Computed values

crystal  space group  system  functional  remark  result  measured
Y2IrNi  P21/m  -  PET-OMat-S (machine-learned potential)  without LO-TO splitting  top optical phonon 187 cm⁻¹  -
TaPd2  Immm  -  PET-MAD-S 1.6 (machine-learned potential)  -  volume 15.5 Å³ per atom  volume = 15.36 Å³/atom (diffraction)
WMoCuAl5  P4/mmm  -  PBEsol  -  density of states within about 0.4 eV of the Fermi level 0.189 states/eV per atom  -
Sn2PtSe6  C2/m  two-dimensional crystal, 2 ML  HSE06  -  calculated smallest direct gap 1.598 eV  -
D022 NbPd3  -  -  r²SCAN  -  lattice constant a 3.902 Å; lattice constant c 8.021 Å  a = 3.87, c = 7.96 Å (diffraction)
MgTi2Mo (110) surface  P4/mmm  d_slab = 4.5 Å  r²SCAN  -  density of states within about 0.2 eV of the Fermi level 1.051 states/eV per atom  -
CsTiSeS2  P-1  (110) surface, 13.7 Å film  SCAN+rVV10  doubtful: it includes the strain energy of another functional's geometry  surface energy 0.73 J/m²  -
BaSr2Ca3  P4/mmm  -  v2-sregTM  -  density of states within about 0.2 eV of the Fermi level 1.544 states/eV per atom  -
Ga6Al2AsSb7  P3m1  neutral aluminum vacancy (site 2 of 2), 48-atom supercell  PBEsol  -  calculated gap between filled and empty levels 0.000 eV  -
Ti3WZn2  P4/mmm  Ga substituting for Zn, 1 in 8  r²SCAN  -  substitution energy -0.81 eV  -
RbKAu2 (010) surface  Amm2  d_slab = 4.7 Å  HSE06  -  electron affinity 1.47 eV  -
In3GaAl2N3AsP2  P1  -  r²SCAN  -  density 5.031 g/cm³; mean distance to the nearest neighbour 2.141 Å; lattice constant a 6.313 Å; lattice constant b 6.330 Å; lattice constant c 7.141 Å; mean distance from Ga to its nearest neighbour 1.983 Å  -
Mg3Y3RhPd2  P31m  neutral interstitial boron atom, 27-atom supercell  v2-sregTM  -  density of states within about 0.4 eV of the Fermi level 0.688 states/eV per atom  -
copper germanide (10-10) surface  P63/mmc  d_slab = 13.6 Å  HSE06  -  work function 4.59 eV  Cu3Ge (Pmmn): work function = 4.47 eV (epitaxial film on sapphire, average value, Kelvin probe force microscopy)
La2Os4Ga3CuC2  I4mm  -  HSE06  -  volume 15.9 Å³ per atom  -
diamond-cubic Ge  Fd-3m  -  GFN1-xTB (tight binding)  -  Poisson's ratio (Hill average) 0.294; longitudinal speed of sound in a polycrystal 4.796 km/s; transverse speed of sound in a polycrystal 2.592 km/s; elastic Debye temperature 297.1 K  Poisson's ratio = 0.26 (296 K), longitudinal speed of sound = 5400 m/s, transverse speed of sound = 3.2 km/s (cubic), Debye temperature = 370 K (diamond, 0 K)
Ti3Mo2Ni  P4/mmm  -  r²SCAN  -  density of states within about 0.4 eV of the Fermi level 1.050 states/eV per atom  -
MgBeZn2Te4 (11-20) surface  P3m1  d_slab = 4.2 Å  HSE06  -  surface energy 0.20 J/m²  -
CaY2Pd  P4/mmm  -  LDA  doubtful  mean Fermi velocity 2.975 10⁵ m/s  -
TaCo2Al  Fm-3m  Mn substituting for Al, 1 in 8  SevenNet-0 (machine-learned potential)  -  substitution energy 1.02 eV  -
TaW3Mo3N7  Cm  neutral tungsten vacancy (site 2 of 3), 42-atom supercell, referenced to the pure elements  PET-OMat-S (machine-learned potential)  -  defect formation energy -1.51 eV  -
Cd5S2Se2Te (010) surface  Cm  d_slab = 4.3 Å  HSE06  -  surface energy 0.25 J/m²  -
Li2Tl  Cmcm  Pb substituting for Tl, 1 in 12  SOGGA  -  density of states within about 0.4 eV of the Fermi level 0.275 states/eV per atom  -
Cd3S2Te (11-20) surface  P3m1  d_slab = 8.5 Å  HISS+SOC  -  electron affinity 3.80 eV  -